With r²SCAN+rVV10, we obtain for a neutral Se vacancy in Tb4SnSe3 (space group I4/mmm) (remark: 4f moments left out) a change of the net moment by a vacancy of 0.00 μB.
Calculations on ordered ZnSe0.8S0.2 (space group R3m) with DFT (r2SCAN) yield a shear modulus of 31 GPa and a Young's modulus of 81 GPa.
Calculations on alpha-BeSO4 with DFT (r2SCAN) yield a net moment of 0.00 μB per atom.
With DFT (r2SCAN), we obtain for the (102) face of Cu2BeSiSe4 (space group I-42m) a surface energy of 0.44 J/m².
Calculations on the (001) face of Al5Ge (space group Cmmm) with DFT (r2SCAN) yield a surface energy of 0.88 J/m².
With hybrid DFT (HSE06), we obtain for Ag2CuSbS4 (space group I-42m) a calculated band gap of 0.67 eV.
Calculations on SrZn15V16O48 (space group P1) with r²SCAN+U (remark: the magnetic order is undecided) yield a largest atomic moment of 0.79 μB, a magnetisation of 0.22 T and a lead of parallel spins over the best other order of 0.0 meV per magnetic atom.
Calculations on a Cr-for-Bi substitution in alpha-Bi2Mo3O12 with r²SCAN, against HSE06's band edges yield a defect's donor level, below the conduction-band bottom of 2.32 eV, a defect's acceptor level, above the valence-band top of 2.88 eV and a defect's deepest level, from the nearer band edge of 1.36 eV.
With DFT (r2SCAN), we obtain for Ti3Ga4 (space group I4/mmm) a net moment of 0.00 μB per atom.
With r²SCAN+rVV10, we obtain for NbCoSn half-Heusler a volume of 17.2 Å³ per atom. Experimentally, it has a volume of 17.53 Å³/atom (diffraction).
Calculations on LaOS (space group Cmce) with r²SCAN+rVV10 yield a density of 5.35 g/cm³, an energy above competing phases of -1 meV/atom and a cohesive energy of 6.33 eV/atom.
Calculations on DyCu2Ga2 (space group P4/nmm) with DFT (r2SCAN) yield a volume of 16.7 Å³ per atom.